## ScAgCr2O8 (I-4m2), at 12 GPa
revM06 results
calculated smallest direct gap: 3.175 eV

## vacancy-ordered double perovskite PtCs2Cl6, +1.6% strain applied along the [110] axis
GW (G0W0@r2SCAN) results
calculated smallest direct gap: 4.561 eV
lab value: unstrained PtCs2Cl6 (Fm-3m): optical gap = 2.16 eV (powder)

## HgMgGe2P4 (I-4), +1.2% strain applied along the [001] axis
DFT (PBEsol) results
calculated smallest direct gap: 0.978 eV

## TiHfCa2O6 (I4/m), +0.8% strain applied along the [100] axis
GW (G0W0@r2SCAN) results
calculated smallest direct gap: 4.871 eV

## Sn3Ti2S5Se5 (Cm)
rev-vdW-DF2 results
calculated smallest direct gap: 0.531 eV

## PbUSr2O6 (Fm-3m)
DFT (r2SCAN) results
calculated smallest direct gap: 1.034 eV

## GaAlCs2C4O12 (P-1), +2% strain applied along the [100] axis
hybrid DFT (HSE06) results
calculated smallest direct gap: 6.097 eV
median energy of the optical transitions: 14.75 eV

## K2CaPbI6 (Fm-3m)
PBEsol+D3(BJ) results
calculated smallest direct gap: 3.032 eV

## C4H6 (C2/m)
r2SCAN+rVV10 results
calculated smallest direct gap: 5.328 eV

## Sr2GeS3 (C2/c)
BLYP results
calculated smallest direct gap: 2.529 eV

## Zn3SnS2Se2 (Cmm2)
DFT (PBEsol) results
calculated smallest direct gap: 1.523 eV

## VNb3O10 (P1), (001) biaxial strain, ε = -1.6%
hybrid DFT (HSE06) results
calculated smallest direct gap: 3.569 eV